r2SCAN0 gives orthorhombic gadolinium manganite a Debye characteristic temperature of 496 K. Experimentally, it has a Debye temperature of 474 K (orthorhombic, 300 K). HSEsol predicts that ferroelectric LiTaO3 in R3c has a Debye characteristic temperature of 545 K. In experiments on LiTaO3 (R3c), the Debye temperature is 504 K (from elastic constants, tantalum-rich crystal). r2SCANh predicts that boron subphosphide in R-3m, no. 166 has a Debye characteristic temperature of 1412 K. Experiment gives it a Debye temperature of 1160 K (boron carbide type, from elastic constants, sound velocities). HSEsol predicts that KLuW2O8 in C2/c has a Debye characteristic temperature of 281 K. In the lab, KLuW2O8 (C2/c) shows a Debye temperature of 303 K (calorimetric, T^3 term of the low-temperature heat capacity). r2SCAN0 gives Ba2Cu3O4Cl2 in I4/mmm, no. 139 a Debye characteristic temperature of 313 K. r2SCANh predicts that B32 LiIn has a Debye characteristic temperature of 259 K. HSEsol predicts that YNiC2 in Amm2, no. 38 has a Debye characteristic temperature of 633 K. Experimentally, YNiC2 (Cm) has a Debye temperature of 620 K (polycrystal, calorimetric, relaxation calorimetry). B3LYP gives GdRh in Pm-3m, no. 221 a Debye characteristic temperature of 221 K. When it is measured, the Debye temperature is 198 K (CsCl type, polycrystal, calorimetric, heat pulse calorimetry). PBE0 predicts that Ni3Sn-type Mg0.75Cd0.25 has a Debye characteristic temperature of 303 K. Experimentally, it has a Debye temperature of 290 K (calorimetric, low-temperature limit). r2SCAN0 gives alpha-tin monosulfide in Pnma, no. 62 a Debye characteristic temperature of 217 K. Experiment gives it a Debye temperature of 270 K (orthorhombic, 80 K). HSE06+D3 predicts that lanthanum oxysulfate in C2/c, no. 15 has a Debye characteristic temperature of 400 K. In experiments on La2O2(SO4) (C2/c), the Debye temperature is 360 K (powder, calorimetric, common value for Y, La and Eu compounds, +/-50 K, heat-pulse calorimetry). r2SCANh gives Ir3Ge7-type molybdenum antimonide a Debye characteristic temperature of 294 K. Experimentally, it has a Debye temperature of 283 K (polycrystal, calorimetric, relaxation calorimetry).